Computed values

When TiSe₂ (#29) (at p = 2 GPa) is calculated with HSEsol, the theoretical E_g is 0.68 eV. As measured, TiSe2 (1T, normal (undistorted) phase, P-3m1) at ambient pressure has a band gap of 0.08 eV (single crystal, ARPES).

When Hg4SeTe3 (R3m) (+0.5% uniaxial strain along [0001]) is calculated with HSE06 hybrid DFT, the theoretical E_g is 0.00 eV.

We ran PBE0@PBE on ordered Ge₁.₅Si₁.₅N₄ (#44) (biaxially strained by +3% in the (001) plane, cell otherwise fixed) and found that its theoretical E_g is 3.86 eV.

We ran HSE06 hybrid DFT on ordered Ba₀.₅Sr₀.₅TiO₃ (#38) and found that its theoretical E_g is 3.24 eV. In the lab, Ba0.5Sr0.5TiO3 (alloy, Pm-3m) shows an optical gap of 3.2 eV (film, spin-coated at 8000 rpm on Si, annealed at 850 C, Tauc plot from reflectance).

We ran HSE06@PBE on Ga₄Al₃As₇ (#8) and found that its theoretical E_g is 1.95 eV.

We ran DFT-LDA on HfNb₅N₆ (#187) (uniaxial [11-20] strain of +1.2%) and found that its theoretical E_g is 0.00 eV.

When TiSi₃O₈ (#143) (at p = 1.5 GPa) is calculated with GLLB-SC, the theoretical E_g is 6.84 eV.

When HfTa₂C₂Si (#164) is calculated with vdW-DF-cx, the theoretical E_g is 0.00 eV.